Simulation summary

| Formula | Symmetry | System | Method | Remark | Result | observed |
|---|---|---|---|---|---|---|
| orthorhombic BaCuScTe3 | No. 63 | (001) face, a half-occupied layer of BaCuTe termination above Te | r2SCAN+rVV10 | - | scalar surface stress ½ Tr f (positive if tensile) 0.1 N/m | - |
| Hf3TiN2 | Amm2 | (011) surface, ending in half a plane of Hf over Hf, N and Hf | r2SCAN meta-GGA | - | WF 3.88 eV | - |
| wurtzite-derived Mg2PN3 | - | - | r2SCAN meta-GGA | - | computed electronic band gap 4.30 eV | band gap 5.3 eV (powder, N K-edge X-ray emission and absorption spectroscopy) |
| 3R-molybdenum ditelluride | No. 160 | tungsten-for-molybdenum substitution (W_Mo), defect formation energy minimized over growth conditions | r2SCAN+rVV10 with HSE06 band edges | further charges may be stable | formation energy at the VBM for charge state 0 0.10 eV | - |